{"formula": "Zr2Ir7Te", "sg": "I4/mmm", "xc": "GGA-PBE", "cell volume per atom [A^3/atom]": 17.9}
{"formula": "Mg2ZnGa3", "sg": "P63/mmc", "xc": "DFT-LDA", "ρ_calc [g/cm³]": 5.24, "DOS at the Fermi level [per eV per atom]": 0.35}
{"formula": "LiAlSe2", "sg": "Pna21", "xc": "GGA-PBE", "ρ_calc [g/cm³]": 3.35, "energy relative to the most stable decomposition products [meV/atom]": -81, "cohesive energy E_c [eV/atom]": 3.67}
{"formula": "calcium copper oxide CaCuO2", "sg": "#63", "xc": "GGA-PBEsol", "heat of formation [eV/atom]": -1.82}
{"formula": "ZnSb2O6", "sg": "#136", "xc": "GGA-PBE", "net magnetic moment μ [μB/atom]": 0.00}
{"formula": "cesium rubidium aluminum chloride Cs2RbAlCl6", "sg": "#12", "case": "nonmagnetic calculation", "xc": "r2SCAN+rVV10", "cell volume per atom [A^3/atom]": 30.7}
{"formula": "SrZn2OS2", "sg": "Pmn21", "xc": "HSE", "heat of formation [eV/atom]": -1.59}
{"formula": "Ba3Yb2O5Br", "sg": "#123", "xc": "r2SCAN+rVV10", "cell volume per atom [A^3/atom]": 20.6}
{"formula": "niobium cobalt hydride NbCoH3", "sg": "#63", "xc": "r²SCAN", "energy of antiparallel relative to parallel spins with identical cell and atomic positions [meV per magnetic atom]": -27.6, "shift in FM stabilisation energy relative to antiparallel order for each 1% of volume expansion [meV per magnetic atom]": -1.35, "FM/AFM ratio of local magnetic moment magnitudes": 0.81, "relative volume excess of the ferromagnetic state over the antiparallel spin state [%]": -0.31}
{"formula": "cesium bismuth copper sulfide CsBi2CuS4", "sg": "#164", "xc": "r2SCAN+rVV10", "heat of formation [eV/atom]": -0.59}
{"formula": "YNiAs", "sg": "P-62m", "xc": "r²SCAN", "cell volume per atom [A^3/atom]": 17.6}
{"formula": "magnesium cadmium sulfide MgCdS2", "sg": "#122", "xc": "HSEsol", "calculated band gap E_g [eV]": 3.17}
{"formula": "rhombohedral MoS2", "xc": "r2SCAN+D4", "cell volume per atom [A^3/atom]": 18.1, "measured": "volume 17.68 Å³/atom (diffraction)"}
{"formula": "Ti2Nb intermetallic", "sg": "#139", "xc": "GGA-PBE", "net magnetic moment μ [μB/atom]": 0.00}
{"formula": "lithium rhodium oxide Li3RhO3", "sg": "#1", "xc": "r²SCAN", "ρ_calc [g/cm³]": 4.62, "energy relative to the most stable decomposition products [meV/atom]": 17, "cohesive energy E_c [eV/atom]": 4.32}
{"formula": "TbNiGa2 intermetallic", "sg": "#65", "xc": "GGA-PBE", "incompressibility [GPa]": 94}